body-centered cubic Ag / PBE / density of electronic states g(E) within roughly 0.2 eV on either side of the Fermi level 0.288 states/eV per atom / Fermi velocity averaged over the Fermi surface 13.66 10⁵ m/s / C11 84.67 GPa / C12 93.76 GPa / C44 54.08 GPa
W₃GeSi₅ [Fmm2], -3% [001] uniaxial strain / PBE (remark: doubtful) / density of electronic states g(E) within roughly 0.2 eV on either side of the Fermi level 0.088 states/eV per atom
cubic Laves phase SrAl₂ / WC / density of electronic states g(E) within roughly 0.2 eV on either side of the Fermi level 0.512 states/eV per atom
FePt₂Ni [P4/mmm], +2.25% [100]/[001] shear strain / LDA / density of electronic states g(E) within roughly 0.2 eV on either side of the Fermi level 0.935 states/eV per atom / Fermi velocity averaged over the Fermi surface 3.301 10⁵ m/s / spin polarisation near the Fermi level -52.32 % / largest on-site spin moment 2.991 μ_B / ΔE vs. the undeformed cell 2.745 meV per atom / shearing stress (τ) 3.169 GPa
WSbI [P6̄m2] / r2SCAN / density of electronic states g(E) within roughly 0.2 eV on either side of the Fermi level 0.887 states/eV per atom
Pd₂Mg₃ [P3̄m1] / LDA (VWN) / density of electronic states g(E) within roughly 0.2 eV on either side of the Fermi level 0.376 states/eV per atom
ScAlP₂ [R3̄m], at the lattice parameters of ScAlAs₂ / LDA (VWN) / density of electronic states g(E) within roughly 0.2 eV on either side of the Fermi level 0.158 states/eV per atom / Fermi velocity averaged over the Fermi surface 4.073 10⁵ m/s
B2 CoAl [Pm3̄m] / PBE / density of electronic states g(E) within roughly 0.2 eV on either side of the Fermi level 0.446 states/eV per atom / Fermi velocity averaged over the Fermi surface 3.130 10⁵ m/s
PVO₄ [Cmmm], at the lattice parameters of PNbO₄ / LDA / density of electronic states g(E) within roughly 0.2 eV on either side of the Fermi level 0.387 states/eV per atom / spin polarisation near the Fermi level 79.70 % / largest on-site spin moment 1.152 μ_B [measured: unstrained PVO4 (Cmcm): ordered moment 0.8 μB (for V, 2 K, neutron powder diffraction)]
CoN [F4̄3m] / r2SCAN / density of electronic states g(E) within roughly 0.2 eV on either side of the Fermi level 0.686 states/eV per atom / Fermi velocity averaged over the Fermi surface 5.254 10⁵ m/s
W3Re [P4/mmm] / rSCAN / density of electronic states g(E) within roughly 0.2 eV on either side of the Fermi level 0.609 states/eV per atom / Fermi velocity averaged over the Fermi surface 5.799 10⁵ m/s
MnO2 [Fm-3m] / PBEsol / density of electronic states g(E) within roughly 0.2 eV on either side of the Fermi level 0.344 states/eV per atom / Fermi velocity averaged over the Fermi surface 3.139 10⁵ m/s / spin polarisation near the Fermi level 69.07 % / largest on-site spin moment 3.105 μ_B / energy per atom referenced to the Fd3̄m structure 321.1 meV per atom [measured: MnO2 (rutile, P42/mnm): ordered moment 2.34 μB (for Mn, neutron scattering)]
PdAs₂ [I4/mmm], -1.2% isotropic strain within the (001) plane / PBEsol / density of electronic states g(E) within roughly 0.2 eV on either side of the Fermi level 0.415 states/eV per atom / Fermi velocity averaged over the Fermi surface 7.779 10⁵ m/s
Ag₄CuNiIn₂ [Pmm2] / PBEsol / density of electronic states g(E) within roughly 0.2 eV on either side of the Fermi level 0.405 states/eV per atom
VPtNi [Imm2] / PBEsol / density of electronic states g(E) within roughly 0.2 eV on either side of the Fermi level 0.787 states/eV per atom / Fermi velocity averaged over the Fermi surface 3.629 10⁵ m/s
WVGe₂ [Pmm2] / LDA / density of electronic states g(E) within roughly 0.2 eV on either side of the Fermi level 0.683 states/eV per atom / Fermi velocity averaged over the Fermi surface 3.643 10⁵ m/s
SrRuNO₂ [P4/mmm] / AM05 / density of electronic states g(E) within roughly 0.2 eV on either side of the Fermi level 0.729 states/eV per atom / largest on-site spin moment 0.001 μ_B
CdPbO3 [R32], on the lattice of CdSnO3 / PBE (remark: doubtful) / density of electronic states g(E) within roughly 0.2 eV on either side of the Fermi level 0.066 states/eV per atom
Ir2PtCoSi4 [Pm] / LDA / density of electronic states g(E) within roughly 0.2 eV on either side of the Fermi level 0.264 states/eV per atom
CoRhNiAl3 [P3m1] / PBE / density of electronic states g(E) within roughly 0.2 eV on either side of the Fermi level 0.636 states/eV per atom / spin polarisation near the Fermi level -2.70 % / largest on-site spin moment 0.341 μ_B
Ga₃AlN₂AsP [Cm], +1.5% isotropic strain within the (010) plane / vdW-DF-cx / density of electronic states g(E) within roughly 0.2 eV on either side of the Fermi level 0.099 states/eV per atom
In3Te4 [R-3m], +0.8% biaxial strain in the (0001) plane / PBE+D3(BJ) / density of electronic states g(E) within roughly 0.2 eV on either side of the Fermi level 0.243 states/eV per atom / ΔE vs. the undeformed cell 0.878 meV per atom / mean in-plane stress σ_∥ (positive = tensile) 0.582 GPa
face-centered cubic Cs / WC / density of electronic states g(E) within roughly 0.2 eV on either side of the Fermi level 1.246 states/eV per atom / Fermi velocity averaged over the Fermi surface 5.407 10⁵ m/s
FeCo₄Ni [P3m1] / PBEsol / density of electronic states g(E) within roughly 0.2 eV on either side of the Fermi level 0.920 states/eV per atom / spin polarisation near the Fermi level -53.58 % / largest on-site spin moment 2.257 μ_B